First-principles data

1. monoclinic ordered Sn₀.₅Si₀.₅O₂(010) surface [P2₁/c], slab thickness = 4.6 Å: GLLB-SC calculated minimum vertical band gap 4.603 eV
2. orthorhombic ordered In₀.₇₅Ga₀.₂₅Te₀.₇₅Se₀.₂₅ [Immm]: DFT-PBEsol volume per atom 27 A^3/atom
3. trigonal ordered In₀.₂₅Ga₀.₇₅Se₀.₅S₀.₅ [P3m1], point defect Pb_{In}, 1 out of 4: MACE-MPA-0+D3(BJ) (machine-learned potential) substitution energy 1.1 eV
4. scotlandite (PbSO₃), (010) facet, slab thickness = 8.0 Å: WC ionisation energy 5.6 eV
5. monoclinic ordered WSe₁.₅Te₀.₅ [C2/m]: HSE06@PBE calculated minimum vertical band gap 1.573 eV
6. W3GeSi5 [Fmm2], (010) surface, 6.8 Å film: optB86b-vdW workfunction 4.5 eV
7. tetragonal ordered CsNaTe₀.₅S₀.₅ [P4mm], point defect Sb_{S}, 1 out of 4: HSE06@PBE calculated largest gap near E_F 1.175 eV, calculated electronic gap between occupied and empty levels 0.785 eV, net magnetic moment of the simulation cell (spin only) 1 μB, maximum local spin moment 0.247 μB
8. Ga2S3 [R-3c]: DFT-PBE lattice parameter along the a axis 6.210 angstrom, c 16.82 angstrom, crystallographic density D_x 4.180 g cm⁻³, ⟨d_NN⟩ 2.415 angstrom, minimum distance between any two atoms 2.415 angstrom [measured: Ga2S3 (Cc): density = 3.75 g/cm³]
9. monoclinic BaGa₂As₂(010) surface [P2₁/c], slab thickness = 14.8 Å: DFT-PBEsol ⟨d_NN⟩ 2.598 angstrom, extent of the slab's atomic coordinates along the surface normal 12.91 angstrom, minimum distance between any two atoms 2.312 angstrom
10. Ni(111) surface, slab thickness = 6.0 Å: DFT-PBE calculated energy band gap 0.0 eV [measured: bulk Ni (Fm-3m): band gap = 0 eV (a metal, no gap)]
11. rhombohedral ordered YSc₀.₅Ga₀.₅N₂ [R3m], point defect Sn_{Ga}, 1 out of 4: r2SCAN+rVV10+SOC (remark: doubtful: it includes the strain energy of another functional's geometry) substitution energy 0.7 eV
12. monoclinic As₂Se₃ [P2₁/c], 2D slab, layer count 1: DFT (LDA) ionisation energy 5.4 eV
13. trigonal ordered WSe₀.₅Te₁.₅ [P3m1], point defect Sb_{Te} (site 3 of 3), 1 out of 12: DFT (LDA) (remark: doubtful: it includes the strain energy of another functional's geometry) substitution energy 1.1 eV
14. KInTe2 [I4/mcm], (101) surface, 11.4 Å film: HSE06@PBE ionisation energy 5.3 eV
15. orthorhombic ordered Hf₀.₅Ti₀.₅Si₂(010) surface [Amm2], slab thickness = 7.2 Å: RPBE (remark: doubtful: it includes the strain energy of another functional's geometry) surface energy per unit area 1.7 J/m2
16. Ge2SeTe [P21/m], sheet, 2 layers: rev-vdW-DF2 electron affinity χ 4.0 eV
17. rhombohedral MgInAlO₄(112̄0) surface [R3m], slab thickness = 8.3 Å: PBE0 ionisation energy 7.1 eV
18. tetragonal HfTiAg [I4mm]: PET-OMat-S (machine-learned potential) B_0 105 GPa
19. C54 TiSi₂ [Fddd], point defect Mo_{Ti}, 1 out of 12: DFT-PBE substitution energy 0.2 eV
20. matlockite-type BaFBr, neutral point defect Va_{Ba}, 24-atom supercell, referenced to the pure elements: DFT-PBE (remark: doubtful: it includes the strain energy of another functional's geometry) formation energy E_f 10.2 eV
21. monoclinic Sc₂O₃(100) surface [C2/m], slab thickness = 22.5 Å: DFT-PBEsol surface energy per unit area 1.1 J/m2
22. tetragonal MgAgSb [I4̄m2], neutral point defect Va_{Mg}, +1.2% biaxial (001) strain, 24-atom supercell, elemental reference states: DFT-PBEsol formation energy E_f 1.0 eV
23. orthorhombic AgCuPdSn(100) surface [Pmn2₁], slab thickness = 6.8 Å: DFT-PBE workfunction 4.6 eV
24. orthorhombic CuH₂AsO₄ [Pna2₁]: HSE03 (remark: doubtful) calculated largest gap near E_F 1.552 eV